B2 ScCu / MS2 / lattice constant a: 3.232 Å [measured: a = 3.257 Å (experimental lattice constant quoted from earlier work)]